HSE06 hybrid DFT gives Ti<sub>4</sub>LaSrBaKO<sub>12</sub> (No. 38) a calculated energy gap of 3.5 eV.

HSE06 hybrid DFT gives AlSrLiN<sub>2</sub> (No. 14) a calculated energy gap of 3.5 eV.

r2SCAN meta-GGA predicts that NaSc₈(NH)(NH₂)₃F₂₀ (#6) has a calculated energy gap of 3.3 eV.

HSE06 hybrid DFT predicts that TbLu3Br6 (C2/m) (remark: 4f levels left out) has a calculated energy gap of 1.1 eV.

HSEsol gives Cs<sub>20</sub>As<sub>4</sub>TeS<sub>15</sub>F<sub>8</sub> (No. 8) a calculated energy gap of 2.7 eV.

HSE06 hybrid DFT gives CaTe (P63/mmc) a calculated energy gap of 2.4 eV. In the lab, CaTe (Fm-3m) shows an optical gap of 4.1 eV.

HSE06 hybrid DFT gives Al<sub>3</sub>CdSiP<sub>5</sub> (No. 4) a calculated energy gap of 2.5 eV.

r²SCANh predicts that ordered Mg<sub>0.25</sub>Hg<sub>0.75</sub>Se (No. 215) has a calculated energy gap of 0.8 eV.

HSE06 hybrid DFT gives Sn<sub>3</sub>Sc<sub>2</sub>Br<sub>12</sub> (No. 230) a calculated energy gap of 3.5 eV.

HSE06 hybrid DFT predicts that CsRbBa2Hf2Ta2O12 (Amm2) has a calculated energy gap of 3.3 eV.

HSE06 hybrid DFT predicts that AlGaBeO<sub>4</sub> (No. 62) has a calculated energy gap of 6.5 eV.

r2SCAN meta-GGA gives IrAlO<sub>3</sub> (No. 194) a calculated energy gap of 2.6 eV.